Calculations on Al5 As6 In1 (space group P3m1) (+1.2% shear deformation between [1-100] and [11-20]) with AM05 yield a hole eff. mass (directional harmonic avg.) of 0.255 m_0, a strain energy per atom of 0.447 meV atom⁻¹ and a stress in shear of 0.495 GPa. Calculations on Al3 In1 N4 (space group Cm) (+0.75% uniaxial strain parallel to [010]) with PBEsol yield a strain energy per atom of 0.500 meV atom⁻¹ and a uniaxial stress (+ tensile, − compressive) of 1.923 GPa. With PBEsol, we obtain for Na2Sb2TeSe3 (space group Pm) (-3% biaxial strain in the (001) plane, other dimensions held) a strain energy per atom of 16.75 meV atom⁻¹ and an average in-plane normal stress (+ tensile, − compressive) of -3.377 GPa. Calculations on Be2Ti (space group Fd-3m) (at 9 GPa) with LAK yield a DOS near E$_F$ (about ±0.2 eV) of 0.312 states/eV per atom, a spin polarization P close to the Fermi level of 36.00 % and a largest single-site spin moment (m$_{max}$) of 0.969 Bohr magnetons. With PET-OMAD-S (machine-learned potential), we obtain for perovskite BaSnO$_3$ a cell volume per atom of 14.0 Å³ per atom. As measured, it has a volume of 13.87 Å³/atom (diffraction). With AM05, we obtain for Ge1 O8 Si2 Sn1 (space group Pmmm) (+1% uniaxial strain parallel to [010]) a hole eff. mass (directional harmonic avg.) of 1.350 m_0. Calculations on Ag3 B1 Y1 (space group Pm-3m) with PBEsol yield a crystal density of 8.140 g cm⁻³, an average nearest-neighbor distance of 2.393 Å, an a of 4.420 Å and a mean Ag-site bond distance (CN = 2) of 2.210 Å. With PBE, we obtain for AgBr (space group Fm-3m) (on the lattice of AgCl) an average nearest-neighbor distance of 2.803 Å and a mean Br-site bond distance (CN = 6) of 2.803 Å.